{"formula": "orthorhombic ScNbH2", "sg": "Pmmm, orthorhombic", "case": "neutral interstitial H, 32 atoms per supercell, pure elements as reference", "xc": "PBE", "defect formation enthalpy ΔH_f [eV]": -0.58}
{"formula": "molybdomenite (PbSeO3)", "case": "two-dimensional (2D) nanosheet, thickness of 2 layers", "xc": "vdW-DF2", "energy of cleavage [J m⁻²]": 1.00}
{"formula": "GaN", "case": "neutral interstitial N, 36-site supercell", "xc": "PBEsol", "maximum host-atom displacement [angstrom]": 0.758}
{"formula": "2H-WSe2", "sg": "P63/mmc", "case": "neutral W vacancy, 24-atom cell, Se-rich", "xc": "rev-vdW-DF2", "defect formation enthalpy ΔH_f [eV]": 2.96}
{"formula": "tetragonal RuAl", "sg": "P4/mmm, tetragonal", "case": "+3% biaxial strain in the (001) plane", "xc": "LDA", "density of electronic states g(E) within roughly 0.4 eV on either side of the Fermi level [states/eV per atom]": 0.759}
{"formula": "rhombohedral YSc2InN4", "sg": "R3m, rhombohedral", "case": "neutral vacancy on the Y sublattice, 32-site supercell", "xc": "PBEsol", "average outward movement of the atoms coordinating the defect site [angstrom]": 0.131, "maximum host-atom displacement [angstrom]": 0.153}
{"formula": "CdI2-type FeBr2", "xc": "LDA", "density of electronic states g(E) within roughly 0.2 eV on either side of the Fermi level [states/eV per atom]": 1.008, "Fermi-surface average of v_F [10⁵ m/s]": 1.111, "spin polarization near E_F [%]": -100, "highest spin moment of any atom [Bohr magnetons]": 3.340, "expt.": "ordered moment = 4.4 μB (CdI2-type, for Fe)"}
{"formula": "trigonal Rb2SnF6", "sg": "P-3m1, trigonal", "case": "(11-20) face, 9.3-Å-thick slab", "xc": "PBE", "CBM depth below vacuum [eV]": 3.21}